First-principles data

At the r²SCAN+SOC level, Mo₃TaCN (Imm2) shows a N(E) within ~0.2 eV of EF of 0.366 states/eV per atom.

According to PET-MAD-S 1.6 (machine-learned potential), rock-salt TaC (Fm-3m) (+1.5% uniaxial strain along [111]) has a lowest zone-center optical phonon frequency (negative if imaginary) of 506.9 cm-1.

At the r²SCAN+rVV10 level, Rb3BAs2 (C2/c) (at 1.5 GPa) shows a V/N of 31.6 A^3/atom. Measurements on Rb3BAs2 (C2/c) at ambient pressure find a volume of 34.62 Å³/atom (diffraction).

At the PBEsol level, Ag₂MgSiTe₄ (I-42m) (-3% biaxial strain in the (100) plane) (remark: without LO-TO splitting) shows a highest-frequency Γ mode without LO–TO splitting of 348 cm-1.

According to r²SCAN+D3(BJ), CsK2Na2H5 (C2/m) has an electron band mass of 0.65 m0.

According to WC, the W-Ru-Co-Ni compound WRuCoNi (Pmmm) has a net magnetic moment μ of 0.17 μB per atom.

According to r²SCAN+rVV10, Bi₂S₂Se (R3m) has a calculated band-gap energy of 0.81 eV.

According to PBEsol, cadmium mercury telluride (CdHg₅Te₆) (P3m1) (+1.6% uniaxial strain along [0001]) has a ΔE vs. the undeformed cell of 1.451 meV per atom and a σ (uniaxial, tension positive) of 0.858 GPa.

At the PBEsol level, PbCs₂Cl₄Br₂ (I4/mmm) shows a lowest zone-center optical phonon frequency (negative if imaginary) of 27.89 cm-1.

At the HSE06 level, BaGeAs₂O₈ (C2/m) (-0.5% biaxial strain in the (001) plane) shows a cell length a of 8.142 Å, a lattice constant b of 5.290 Å, a length of lattice vector c of 7.862 Å, a density ρ of 4.798 g/cm^3 and a strain perpendicular to the (001) plane of 0.265 %.

According to r2SCAN, LaGa2Ge2 (I4/mmm) has a N(E) within ~0.2 eV of EF of 0.349 states/eV per atom, a Drude ħω_p (rms average over x, y and z) of 6.360 eV, an ab-plane unscreened plasma frequency of 7.561 eV, a Drude plasma frequency for light polarized along c of 2.649 eV, a product of resistivity and electron mean free path, averaged over directions of 12.64 10⁻¹⁶ Ω m² and a basal-plane ρλ of 9.449 10⁻¹⁶ Ω m².

According to PBEsol, ScZrN (P-6m2) has a formation energy of -1.36 eV per atom.

According to HSE06, calcium zinc tin nitride (Ca₂ZnSnN) (P4/mmm) (remark: doubtful: it includes the strain energy of another functional's geometry) has a formation energy of -0.53 eV per atom.

At the r²SCAN+rVV10 level, strontium lanthanum niobium oxide (SrLaNb₂O₆) (I-42m) shows a V/N of 13.0 A^3/atom.

At the HSE06 level, hafnium sulfide (HfS₂) (Pnma) shows a V/N of 17.7 A^3/atom.

According to PET-OMAD-S (machine-learned potential), La₂SeO₅ (Aem2) (at 4 GPa) has a V/N of 15.8 A^3/atom.

According to rVV10, Na₆AsPS₈ (Pm) (remark: doubtful: it includes the strain energy of another functional's geometry) has a formation energy of -0.88 eV per atom.

According to PET-OMat-S (machine-learned potential), ZnHg₃Se₂Te₂ (R3m) has an arithmetic mean of the Voigt and Reuss shear moduli of 14.67 GPa, a VRH Young's modulus of 39.08 GPa, a stiffness matrix element C11 of 62.36 GPa, a stiffness matrix element C12 of 28.14 GPa, a stiffness matrix element C13 of 24.65 GPa and a stiffness matrix element C33 of 69.02 GPa.

At the PBEsol level, francium gold copper telluride (FrAu₂CuTe₂) (C2/m) (remark: doubtful: two programs disagree under PBEsol) shows a mean high-frequency relative permittivity of 9.444 and a n_avg (long-wavelength limit, mean over directions) of 3.073.

According to r2SCAN, TlAsF₆ (R-3) has an εs of 9.0.

At the PBEsol level, sodium calcium indium bromide (NaCa₂InBr₆) (R3) shows an incompressibility of 22 GPa.

At the HSE06 level, Ag (+1% uniaxial strain along [110]) shows a N(E) within ~0.2 eV of EF of 0.234 states/eV per atom and an average band velocity magnitude at EF of 16.21 10⁵ m/s.

According to GFN1-xTB (tight binding), ordered PbSe₀.₈Te₀.₂ (C2/m) (-0.75% uniaxial strain along [001]) (remark: without LO-TO splitting) has a highest-frequency Γ mode without LO–TO splitting of 179 cm-1.

At the PBEsol+D3(BJ) level, AsSeCl (R3m) shows a formation energy of -0.43 eV per atom.